1. La8Al2Ge [C2/m], (001) surface, 6.7 Å film: hybrid DFT (HSE06) calculated energy band gap 0.00 eV
2. uranium trisilicide [Pm$\bar{3}$m, No. 221], point defect Zr$_{U}$, 1 in 8: DFT-PBEsol mean density of states in a window of roughly ±0.4 eV centred on E$_{F}$ 0.781 states/eV per atom
3. CaCoNi2Ga4 [R-3m]: MACE-MPA-0 (machine-learned potential) cell volume per atom 15.9 Å^3/atom
4. Sn$_{2}$Cu$_{2}$La$_{3}$ [Immm, No. 71], (100) surface, 4.4 Å film: hybrid DFT (HSE06) calculated energy band gap 0.00 eV
5. U4ReOsAl6 [P-3m1], (10-10) surface, 9.0 Å film: DFT-PBEsol average nearest-neighbor distance ⟨d$_{NN}$⟩ 2.569 angstrom, slab thickness between the outermost nuclei 7.507 angstrom, smallest interatomic separation 2.503 angstrom
6. Ti$_{3}$Zr$_{2}$Si$_{4}$ [P2$_{1}$/c, No. 14], (010) surface, 13.5 Å film: DFT (r2SCAN) average nearest-neighbor distance ⟨d$_{NN}$⟩ 2.545 angstrom, slab thickness between the outermost nuclei 12.47 angstrom, smallest interatomic separation 2.406 angstrom
7. NaBa3Nb2O9 [P-3m1], F substituting for O (next to 2 Nb), 1 in 18: hybrid DFT (HSE06) (remark: doubtful: a missing or small moment may come from starting with too little spin, or none) mean density of states in a window of roughly ±0.4 eV centred on E$_{F}$ 0.332 states/eV per atom
8. rock-salt lead selenide [Fm$\bar{3}$m, No. 225], point defect Pd$_{Pb}$, 1 in 16: r²SCAN+rVV10 (remark: doubtful: the moment doesn't fit the electron count, so bands are partly filled on this k-mesh) net spin magnetisation per cell 1.25 μB, maximum local spin moment 0.682 μB
9. Al4B4N7P [Pm]: DFT (r2SCAN) heat of formation -0.89 eV/atom
10. AgAu$_{2}$Pd$_{5}$ [Pbam, No. 55], neutral point defect V$_{Au}$, 32-atom cell: DFT (r2SCAN) average outward displacement of the defect's nearest neighbors -0.047 angstrom, maximum host-atom displacement Δr$_{max}$ 0.127 angstrom
11. AuNi$_{3}$La$_{2}$As$_{4}$ [P$\bar{4}$m2, No. 115], neutral point defect Ni$_{La}$, 30-atom cell, from the pure elements: hybrid DFT (HSE06) (remark: doubtful: it includes the strain energy of another functional's geometry) energy of formation 5.32 eV
12. MgRuAs [Pnma], neutral N interstitial, 24-atom cell: DFT (LDA) mean density of states in a window of roughly ±0.4 eV centred on E$_{F}$ 0.427 states/eV per atom
13. Ir$_{3}$V [Pm$\bar{3}$m, No. 221], point defect Li$_{V}$, 1 in 8: DFT (r2SCAN) unit-cell edge length a 3.806 angstrom, ⟨d$_{NN}$⟩ (dopant site, 12-fold coordination) 2.718 angstrom, per-atom volume change ΔV/V$_{0}$ -0.253 %
14. A15 IrNb$_{3}$, point defect Ga$_{Ir}$, 1 in 8: vdW-DF2 (remark: doubtful: it includes the strain energy of another functional's geometry) energy of substitution 1.35 eV
15. CrB-type nickel monoboride: DFT (LDA) mean density of states in a window of roughly ±0.4 eV centred on E$_{F}$ 0.319 states/eV per atom
16. Sn$_{2}$CdPbTe$_{4}$ [C2/m, No. 12], (010) surface, 8.8 Å film: rev-vdW-DF2 electron affinity 4.19 eV
17. ZnCaPH [R$\bar{3}$m, No. 166]: hybrid DFT (HSE06) calculated minimum direct band gap 3.050 eV
18. Sr3YZn4 [P4/mmm], (110) surface, 10.6 Å film: DFT-PBEsol mean density of states in a window of roughly ±0.2 eV centred on E$_{F}$ 0.879 states/eV per atom
19. Pd$_{2}$Ti [I4/mmm, No. 139]: DFT (LDA) cell volume per atom 14.5 Å^3/atom
20. Sn4BiTe5 [I4/m], (110) surface, 21.1 Å film: DFT-PBEsol surface energy 0.32 J m⁻²
21. PtRh$_{4}$Ti$_{5}$ [P4/mmm, No. 123], (101) surface, 11.4 Å film: DFT (r2SCAN) work function φ 3.96 eV
22. Cu2GeS3 [Fdd2], (010) surface, 11.2 Å film: hybrid DFT (HSE06) electron affinity 4.18 eV
23. SnMgC$_{2}$O$_{6}$ [R$\bar{3}$, No. 148], neutral point defect V$_{Sn}$, 40-atom cell, from the pure elements: DFT (r2SCAN) energy of formation 2.07 eV
24. Ga$_{3}$Ca$_{3}$Si [P$\bar{1}$, No. 2], neutral point defect V$_{Ga}$ (next to 2 Ga), 28-atom cell, from the pure elements: r²SCAN+SOC (remark: doubtful: it includes the strain energy of another functional's geometry) energy of formation 1.52 eV
25. Pd$_{2}$RbF$_{5}$ [Imma, No. 74], neutral point defect V$_{Pd}$ (4-fold site), 32-atom cell: DFT (r2SCAN) mean density of states in a window of roughly ±0.4 eV centred on E$_{F}$ 0.249 states/eV per atom
26. Al$_{2}$Cu$_{2}$PtPd$_{3}$ [Fmm2, No. 42]: PET-OMAD-S (machine-learned potential) heat of formation -0.64 eV/atom
27. BiIn$_{4}$ [C2/m, No. 12], (001) surface, 5.5 Å film: DFT (r2SCAN) (remark: doubtful) mean density of states in a window of roughly ±0.2 eV centred on E$_{F}$ 0.357 states/eV per atom
28. SnZn$_{2}$Se$_{4}$ [P$\bar{4}$2m, No. 111], neutral point defect Zn$_{i}$, 28-atom cell, from the pure elements: DFT (r2SCAN) energy of formation 0.21 eV
29. FGT [P6$_{3}$/mmc, No. 194], two-dimensional structure, 1 layer: HSE06+D3(BJ) mean density of states in a window of roughly ±0.2 eV centred on E$_{F}$ 0.241 states/eV per atom, spin polarisation near the Fermi level -1.59 %, maximum local spin moment 3.175 μB
30. VNb$_{3}$S$_{6}$ [P6$_{3}$22, No. 182], point defect Mn$_{V}$, 1 in 4: hybrid DFT (HSE06) net spin magnetisation per cell 10.58 μB, maximum local spin moment 4.250 μB
31. CaAl2S4 [I422]: DFT-PBEsol calculated maximum bandgap in the neighbourhood of the Fermi energy 3.260 eV, calculated HOMO-LUMO energy gap ΔE$_{HL}$ 3.260 eV; vs observed: CaAl2S4 (Fddd): optical gap = 4.83 eV (at 13 K, by optical absorption, on a single crystal)
32. Mg14AgIn [P4/mmm], neutral N interstitial, 32-atom cell: r²SCAN-L mean density of states in a window of roughly ±0.4 eV centred on E$_{F}$ 0.402 states/eV per atom